Calculated properties

| Formula | Symmetry | Case | Theory | Remark | Ionization potential [eV] | experimental value |
|---|---|---|---|---|---|---|
| Ga2In3As5(11-20) | R3m | film thickness 8.4 Å | HSE06+D4 | - | 5.33 | - |
| ZnSe(110) | - | film thickness 12.0 Å | r²SCAN | - | 5.95 | ionisation energy 6.82 eV ((110) face) |
| TiSiC2(11-20) | P3m1 | film thickness 4.9 Å | HSE06 | - | 4.63 | - |
| AlN(10-10) | - | film thickness 21.4 Å | LDA | - | 5.89 | AlN (P63mc): ionisation energy 9.5 eV (air-exposed epitaxial film, unchanged after sputter and anneal, synchrotron ARUPS) |
| Sn2ZnO3 | - | neutral O vacancy (next to 1 Sn and 3 Zn) in a sheet, 36-atom cell | PBE | doubtful | 4.71 | - |
| LaYO3(010) | P21/m | film thickness 7.5 Å | r²SCAN | - | 4.41 | - |
| SnSSe | - | isolated sheet | HSE06@PBE | doubtful | 6.54 | - |
| HfO2 | P42/nmc | (100) surface, 5.4 Å film | PBE0@PBE | - | 6.45 | - |
| α-SnO | - | isolated sheet, 4 layers thick | PBE+D3 | - | 4.19 | SnO (P4/nmm): ionisation energy 4.65 eV (film, p-type, measured in air, photoelectron spectroscopy in air) |
| zinc-blende CdSe | F-43m | (110) surface, 11.0 Å film | HSE06@PBE | - | 6.24 | CdSe (wurtzite, P63mc): ionisation energy 6.62 eV ((110) face, photothreshold) |
| zinc-blende AlP | F-43m | (110) surface, 11.6 Å film | PBEsol | - | 5.74 | - |
| w-BN(11-20) | P63mc | film thickness 5.1 Å | HSE06@PBE | - | 7.47 | - |
| 6R-PbI2 | R-3m | isolated sheet, 2 layers thick | HSE06@PBE | - | 6.67 | - |
| CuGaSeTe(010) | Cc | film thickness 4.2 Å | PBE | - | 5.25 | - |
| MoO3-II | P21/m | isolated sheet, 1L | WC | - | 8.48 | MoO3 (Pnma): ionisation energy 9.5 eV |
| gamma-CuBr(110) | F-43m | film thickness 15.8 Å | r²SCAN | doubtful: the cells may differ in a second way, such as a distortion that only some of them made, so their differences needn't come from the stated change | 5.24 | - |
| Ge4H | - | sheet, with Cl for the outermost H | r²SCAN | - | 6.12 | - |
| BeCdZnSe3 | P3m1 | (11-20) surface, 4.0 Å film | r²SCAN | - | 6.28 | - |
| PNbS4(100) | I-4 | film thickness 5.6 Å | PBEsol | doubtful: the cells may differ in a second way, such as a distortion that only some of them made, so their differences needn't come from the stated change | 6.07 | - |
| Bi2Te3 | R-3m | isolated sheet, 1L | PBE+D3 | - | 5.46 | Bi2Te3 (R-3m): ionisation energy 5.3 eV (photoemission threshold) |
| clausthalite (PbSe) | - | (110) surface plane, film thickness 8.6 Å | WC | - | 4.51 | - |
| NaCl-type KI(001) | - | film thickness 14.0 Å | PBEsol | - | 5.74 | KI (Fm-3m): ionisation energy 7.3 eV (photoemission threshold) |
| GeSi2(100) | I-4m2 | H-capped slab of thickness 7.9 Å | PBE | - | 4.67 | - |
| AuBr | P42/ncm | sheet, 1 layer | r²SCAN+D3(BJ) | - | 5.55 | - |
| TiSiO4(010) | Cmmm | film thickness 9.4 Å | PBEsol | - | 7.38 | - |
| Ge3Si(11-20) | R3m | H-capped slab of thickness 6.0 Å | MS2 | - | 4.89 | - |
| SnPS3 | - | isolated sheet | HSE06@PBE | - | 6.24 | - |
| PbSeO3 | P21/m | sheet, 3 layers | r²SCAN+rVV10 | - | 5.99 | - |
| SnSi2Ge3(010) | Imm2 | H-capped slab of thickness 12.1 Å | PBEsol | - | 4.18 | - |
| 3C-SiC(110) | F-43m | H-capped slab of thickness 4.6 Å | LDA | - | 5.41 | - |
| ferroelectric LiTaO3(11-20) | R3c | film thickness 5.1 Å | PBE0@PBE | - | 7.91 | - |
| CaF2 | - | (010)-oriented film, approximately 7 Å thick, with H on the outermost F sites | PBEsol | - | 5.71 | - |